Simulation summary

At the PBEsol level, monoclinic Ge3Sn3Se4Te2 (C2/m) shows a computed band gap of 0.00 eV. According to HSE06, SrIr2P2 (I4/mmm) (+1.5% uniaxial strain along [110]) has a density of states within about 0.2 eV of the Fermi level of 0.327 states/eV per atom, an energy relative to the unstrained cell of 3.900 meV/atom and a uniaxial stress, positive in tension of 4.442 GPa. According to PBEsol, chalcopyrite AgAlS2 (I-42d) (applied [110]–[001] shear of +3%) has a computed band gap of 1.82 eV. Measurements on unstrained AgAlS2 (I-42d) find a band gap of 3.13 eV (single crystal, room-temperature gap). At the PBEsol level, tetragonal NiNb2O6 (P-421m) shows an energy of formation of -2.27 eV per atom.